GLLB-SC run on AgTaO3 (Pm-3m), +4.5% biaxial strain in the (001) plane finished: mean electron effective mass = 0.37 m_e
PET-OMAD-S (machine-learned potential) run on Ga4Al3P7 (R3m), R3m order with 14% unlike pairs finished: energy relative to the R3m order with 29% unlike pairs = -0.744 meV/atom
DFT-PBEsol run on perovskite MgGeO3 (Pnma), -0.5% biaxial strain in the (001) plane finished: mean electron effective mass = 0.38 m_e
DFT-PBEsol run on NaGdSSe (R3m), +3% biaxial strain in the (0001) plane finished: lattice constant a = 4.176 Å, lattice constant c = 19.69 Å, density = 4.880 g/cm³, mean distance to the nearest neighbour = 2.863 Å, shortest distance from Na to its first shell of neighbours = 2.993 Å, longest distance from Na to its first shell of neighbours = 3.009 Å
optB88-vdW run on RuIrGeSi (No. 99), under biaxial strain of -1% in the (001) plane finished: computed band gap = 0.00 eV
PBE+D3(BJ) run on ScTaAs2Cl2 (P2/m) finished: lattice constant a = 6.318 Å, lattice constant b = 3.071 Å, lattice constant c = 6.410 Å, density = 6.050 g/cm³, mean distance to the nearest neighbour = 2.559 Å, β of the conventional cell = 99.69 °
MEAM (force field) run on Mn-Fe-Co-Ni compound MnFeCoNi (No. 25), uniaxial [100] strain of +1.6% finished: energy relative to the unstrained cell = 1.530 meV/atom, uniaxial stress, positive in tension = 2.598 GPa
DFT-r2SCAN run on indium gallium zinc oxide InGaZnO4 (No. 160) (remark: doubtful) finished: hole mass (harmonic mean over directions) = 1.203 m_e
rev-vdW-DF2 run on orthorhombic SiSe2 (remark: doubtful) finished: formation energy = -0.37 eV/atom; vs experimental value: formation enthalpy -180 kJ/mol (298 K, thermochemical tables)
MACE-MPA-0 (machine-learned potential) run on Cu-Fe compound CuFe (No. 187), under biaxial strain of -2% in the (10-10) plane finished: energy relative to the unstrained cell = 6.027 meV/atom, mean in-plane stress, positive in tension = -4.230 GPa
DFT-PBE run on indium telluride InTe2 (No. 164), under biaxial strain of +1% in the (001) plane finished: lattice constant a = 4.427 Å, lattice constant c = 5.491 Å, density = 6.594 g/cm³, mean distance to the nearest neighbour = 3.034 Å, shortest distance from In to its first shell of neighbours = 3.034 Å, longest distance from In to its first shell of neighbours = 3.034 Å
DFT-PBE run on GeBiTe2 (No. 10), P2/m ordering, 67% unlike pairs finished: density of states within about 0.4 eV of the Fermi level = 0.542 states/eV per atom, energy relative to the R-3m order = 27.48 meV/atom